Simulation summary

formula	symmetry	theory	calculated smallest valence-to-conduction band separation at the same k-point [eV]	calculated Eg^SOC [eV]	observed
In(OH)3 (indium trihydroxide)	R-3	DFT-HSE06	4.76	4.63	In(OH)3 (Im-3): band gap 5.17 eV; In(OH)3 (cubic, Im-3): band gap 4.99 eV (powder, UV-vis diffuse reflectance)